DFT results

1. MnRh2Si (space group Fm-3m, no. 225): OFR2 net magnetic moment 1.20 μB per atom
2. Co3SiGe2 (space group P-3m1): LDA net magnetic moment 0.21 μB per atom
3. MnGaGe (space group P4/nmm, no. 129), biaxial ε_∥ = -2%, (001) plane: PBEsol net magnetic moment 0.57 μB per atom [experiment: unstrained MnGaGe (Cu2Sb type, P4/nmm): saturation moment per atom = 0.553 μB]
4. NpO2F2 (space group R-3m, no. 166), ε = +3% along [11-20], all other strain components zero: HISS net magnetic moment 0.20 μB per atom
5. Co2NiIn3 (space group P4/mmm): PBEsol net magnetic moment 0.19 μB per atom
6. Hf5Mn4Fe (space group P4/mmm, no. 123): r2SCAN net magnetic moment 1.10 μB per atom
7. Ru6Cu2IrCo6 (space group Cm, no. 8), uniaxial strain ∥ [001]: -1.6%: PBEsol (remark: not the ground state; doubtful: two programs disagree under PBEsol) net magnetic moment 0.41 μB per atom
8. K2NiCl4 (space group I4/mmm, no. 139): LDA net magnetic moment 0.07 μB per atom
9. Fe2Au5Si (space group Pbam, no. 55): MS0 (remark: not the ground state) net magnetic moment 0.76 μB per atom
10. TiPdNi2Ge2 (space group P4mm, no. 99): optB86b-vdW net magnetic moment 0.03 μB per atom
11. SrMnNiGe2 (space group F222), F222 order: r2SCAN+rVV10 net magnetic moment 0.74 μB per atom
12. FeGe2F6 (space group P-1, no. 2), (001) in-plane biaxial strain of -3%, no out-of-plane cell relaxation: vdW-DF-C09 net magnetic moment 0.44 μB per atom
13. FePt2Zn (space group P4/mmm, no. 123), biaxial ε_∥ = +2.4%, (001) plane: r2SCAN net magnetic moment 0.93 μB per atom
14. MnFe3B4 (space group Cm, no. 8): PBEsol net magnetic moment 0.66 μB per atom
15. MnPt2Sb (space group I4/mmm, no. 139), in the unit cell of MnRh2Sb: OFR2 net magnetic moment 1.02 μB per atom
16. RbCr5S8 (space group C2/m, no. 12), (001) in-plane biaxial strain of +1.5%, no out-of-plane cell relaxation: r2SCAN net magnetic moment 1.07 μB per atom
17. Cu4O3 (space group I4_1/amd, no. 141), ε = +1.5% along [100], all other strain components zero: HSE06 net magnetic moment 0.29 μB per atom
18. Hf2Mn2N (space group Cmmm, no. 65): r2SCAN net magnetic moment 1.06 μB per atom
19. VTe2 (space group P6_3mc, no. 186), at 1 gigapascals: HSE06 (remark: doubtful) net magnetic moment 0.52 μB per atom
20. CuCrTe2 (space group R-3m, no. 166), at 4 gigapascals: TM net magnetic moment 0.69 μB per atom
21. V2CoMg (space group F-43m, no. 216): LDA net magnetic moment 0.66 μB per atom
22. Fe3CuO (space group Pm-3m, no. 221): BEEF-vdW net magnetic moment 1.41 μB per atom
23. HfFePd6 (space group P4/mmm, no. 123): r2SCAN+rVV10 net magnetic moment 0.57 μB per atom
24. RhCo3O (space group Pm-3m): PBEsol net magnetic moment 1.12 μB per atom
25. MnFe3Co3Pt (space group Pmm2, no. 25), (010) in-plane biaxial strain of +2.4%, no out-of-plane cell relaxation: PBEsol net magnetic moment 2.01 μB per atom
26. Cr3GaC2 (space group P6_3/mmc, no. 194): r2SCAN net magnetic moment 0.75 μB per atom
27. Mn2Rh5Cu (space group I4/mmm, no. 139), at 16 gigapascals: PBEsol (remark: not the ground state) net magnetic moment 0.00 μB per atom
28. MoFeCoGe (space group F-43m, no. 216): PBEsol net magnetic moment 0.68 μB per atom
29. Mn2CoGe (space group P4/mmm, no. 123), biaxial ε_∥ = +3%, (001) plane: PBEsol net magnetic moment 1.35 μB per atom [experiment: unstrained Mn2CoGe (F-43m): saturation moment per atom = 0.7475 μB (polycrystal, 5 K, SQUID)]
30. Co2Fe5Ni5 (space group C2/m, no. 12): PBEsol net magnetic moment 1.60 μB per atom
31. CrSe (space group Cmcm, no. 63): HSE06 net magnetic moment 2.00 μB per atom
32. Ti2CrIr2NiAl2 (space group P-4m2, no. 115), in the unit cell of Ti2CrIr2NiGa2: r2SCAN (remark: doubtful) net magnetic moment 0.12 μB per atom